## Ca3In2O6 (C2)
r2SCAN meta-GGA results
volume: 14.0 Å³/atom

## CaCN$_2$ (calcium carbodiimide) (R-3m, no. 166)
HSE06 hybrid DFT results
volume: 14.6 Å³/atom
measured: volume 14.54 Å³/atom (diffraction)

## rhombohedral lanthanum cobaltate
r²SCAN+U results
volume: 11.2 Å³/atom
measured: LaCoO3 (Pm-3m): volume 11.15 Å³/atom (diffraction)

## BaHg$_2$CdS$_4$ (I222, no. 23)
r²SCAN+rVV10 results
volume: 26.2 Å³/atom

## TlCaF3 (Pm-3m)
r2SCAN meta-GGA results
volume: 17.5 Å³/atom

## Sc$_2$Ir$_5$GeB$_2$ (P4/mbm, no. 127)
r2SCAN meta-GGA results
volume: 13.4 Å³/atom

## KCu$_5$S$_3$ (Pmma, no. 51)
r2SCAN meta-GGA results
volume: 17.6 Å³/atom

## Ta$_2$NbBi (P4/mmm, no. 123)
r²SCAN+rVV10 results
volume: 21.8 Å³/atom

## LuCoO$_3$ (lutetium cobalt oxide) (P2$_1$/m, no. 11)
r²SCAN+U results
volume: 10.9 Å³/atom
measured: LuCoO3 (Pnma): volume 10.01 Å³/atom (diffraction)

## TlAlSi3P4 (Cm)
r²SCAN+rVV10 results
volume: 21.3 Å³/atom

## KTl$_3$UO$_5$ (P2/m, no. 10)
DFT (PBEsol) results
volume: 19.3 Å³/atom

## CrMoO$_6$ (C2, no. 5)
r²SCAN+rVV10 results
volume: 14.8 Å³/atom

## MoCoNi2 (I4/mmm)
r2SCAN meta-GGA results
volume: 11.6 Å³/atom

## TmRhSi$_3$ (I4mm, no. 107)
r2SCAN meta-GGA results
volume: 16.5 Å³/atom

## K$_2$NaAlH$_6$ (Fm-3m, no. 225)
r2SCAN meta-GGA results
volume: 13.0 Å³/atom

## LiMgFe$_4$P$_4$ (Cmmm, no. 65)
DFT (PBE) results
volume: 12.9 Å³/atom

## Tm$_3$Y$_2$Pd$_2$Tl (I-42m, no. 121)
r2SCAN meta-GGA results
volume: 25.2 Å³/atom

## tetragonal BiOCl (P4/nmm)
r2SCAN meta-GGA results
volume: 19.1 Å³/atom
measured: volume 18.52 Å³/atom (diffraction)

## AuCu3-type LaPd$_3$
r2SCAN meta-GGA results
volume: 18.5 Å³/atom
measured: volume 18.98 Å³/atom (diffraction)

## BiSF (I4/m, no. 87)
r2SCAN meta-GGA results
volume: 26.1 Å³/atom

## CdP$_2$H$_6$I$_2$ (C2/m, no. 12)
r²SCAN+rVV10 results
volume: 19.3 Å³/atom

## Li3ZnInS4 (Pc)
r2SCAN meta-GGA results
volume: 19.3 Å³/atom

## Ca$_2$RhSi$_2$ (C2/m, no. 12)
r2SCAN meta-GGA results
volume: 20.6 Å³/atom

## Ba$_2$CuO$_2$Br (R-3m, no. 166)
r²SCAN+rVV10 results
volume: 25.7 Å³/atom
measured: volume 25.94 Å³/atom (diffraction)